Calculated properties

orthorhombic Si4TiV (110) [F222], film 4.0 angstroms in thickness
functional: LDA
work function: 4.23 eV

IrO2 (iridium oxide), neutral vacant iridium site in a sheet, 36 atoms per supercell
functional: PBEsol
work function: 6.46 eV

orthorhombic B2NbTi (010) [Amm2], film 6.5 angstroms in thickness
functional: r²SCAN
work function: 3.93 eV

rock-salt ScN [Fm-3m], (001) surface, 13.5 Å film
functional: PBE
work function: 3.56 eV

orthorhombic Pt3Sc2Si2 (010) [Pbam], film 8.7 angstroms in thickness
functional: PBE
work function: 3.74 eV

epsilon-Ag3Sn (001), film 15.8 angstroms in thickness
functional: optB88-vdW
work function: 4.32 eV

NbWS2Se2 [Cm], sheet, 2 layers
functional: LDA
remark: doubtful
work function: 5.73 eV

monoclinic InN4Sc3 (010) [C2/m], film 4.8 angstroms in thickness
functional: PBE
work function: 3.77 eV

LaSe (lanthanum monoselenide), film, in (110) orientation,, approx. thickness 8 Å, Lu instead of the outermost La
functional: r2SCAN+SOC
work function: 3.20 eV

marcasite-type ruthenium diphosphide (100), film 5.1 angstroms in thickness
functional: PBEsol
work function: 4.92 eV

4Hb-tantalum diselenide [P63/mmc], 2D sheet, 2-layer slab
functional: LDA
remark: doubtful
work function: 5.76 eV

orthorhombic Si8VW3 (010) [Immm], film 3.9 angstroms in thickness
functional: r2SCAN+rVV10
work function: 4.57 eV

TiGeSi [Fdd2], (100) surface, 3.7 Å film
functional: PBE
work function: 3.91 eV

orthorhombic PdSi2Ti (110) [Pmc21], film 8.8 angstroms in thickness
functional: PBE
work function: 4.46 eV

trigonal CNbV (11-20) [P3m1], film 7.5 angstroms in thickness
functional: r²SCAN
work function: 3.38 eV

trigonal CGe3 (11-20) [P3m1], film 3.6 angstroms in thickness
functional: LDA
work function: 4.32 eV

TaNb3 [Fm-3m], (110) surface, 4.6 Å film
functional: PBE
work function: 4.62 eV

Sn2GeTe5Se, sheet
functional: PBE+D3(BJ)
remark: doubtful
work function: 5.07 eV

monoclinic MoNbS4 [C2/m], 2D sheet, 1L nanosheet
functional: PBE
work function: 6.05 eV

VO2 (vanadium dioxide), film, in (100) orientation,, approx. thickness 9 Å, S instead of the outermost O
functional: PBE
work function: 5.89 eV

orthorhombic CGeMn2Y (100) [Cmcm], film 5.6 angstroms in thickness
functional: PBEsol
work function: 4.01 eV

dhcp cobalt (0001) [P63/mmc], film 9.9 angstroms in thickness
functional: PBE
work function: 5.01 eV
lab value: Co (hcp, P63/mmc): work function = 5.1 eV ((0001) face, 300 K, photoemission)

orthorhombic CSiTi2 (010) [Pmc21], film 4.7 angstroms in thickness
functional: r²SCAN
work function: 4.45 eV

trigonal Au2CuSn3 (10-10) [P-3m1], film 3.7 angstroms in thickness
functional: r²SCAN
work function: 4.50 eV

rock-salt zirconium nitride (110) [Fm-3m], film 8.1 angstroms in thickness
functional: PBEsol
work function: 2.45 eV
lab value: ZrN (Fm-3m): work function = 3.9 eV

trigonal AuCu2 (11-20) [P-3m1], film 5.6 angstroms in thickness
functional: PBE
work function: 4.65 eV

orthorhombic Si2TiZr (100) [Pmn21], film 3.7 angstroms in thickness
functional: PBEsol
work function: 4.09 eV

1T-titanium diselenide, 2D sheet, 3-layer slab
functional: PBE+D2
work function: 5.37 eV

orthorhombic Sr2CuO3 (distrontium cuprate) [Immm], (100) facet, film 3.6 angstroms in thickness
functional: PBEsol
work function: 0.67 eV

monoclinic Co2Cu (100) [C2/m], film 9.0 angstroms in thickness
functional: RPBE
work function: 4.33 eV

orthorhombic ReW3 (010) [Immm], film 6.6 angstroms in thickness
functional: PBEsol
work function: 4.93 eV

ε-Ti2N [P42/mnm], (001) surface, 4.6 Å film
functional: PBE
work function: 3.47 eV